Simulation summary

SnSi5Ge6 [C2] by GFN1-xTB (tight binding) => volume 23.7 Å³/atom
WCaBa2O6 [I4/m], (110) biaxial strain, ε = +1.2% by DFT-PBEsol => lowest optical phonon at the zone centre (negative if imaginary) 41.42 cm⁻¹, mean electronic relative permittivity 4.565, long-wavelength refractive index (mean over directions) 2.137
TaSnTiS6 [P3m1], ε_biax = +2% in the (0001) plane, all other strains zero by LDA (VWN) => density of states within about 0.2 eV of the Fermi level 0.331 states/eV per atom
As2Se3, two-dimensional (2D) nanosheet by DFT-PBE => hole mass (harmonic mean over directions) 0.380 m_e
MgGeO2 [P4/nmm] by rev-vdW-DF2 => volume 15.4 Å³/atom
Fe2MnSi [Fm-3m] by MACE-MPA-0 (machine-learned potential) => volume 10.9 Å³/atom; vs experiment: volume 10.92 Å³/atom (diffraction)
In3ScO6 [R3], same cell size and shape as In3GaO6 by DFT-PBEsol => mean electron effective mass 0.28 m_e
PtS2 [P-3m1] by DFT (r2SCAN) (remark: doubtful: the gap is so narrow that the bands may be crossed or inverted) => theoretical smallest direct gap 0.829 eV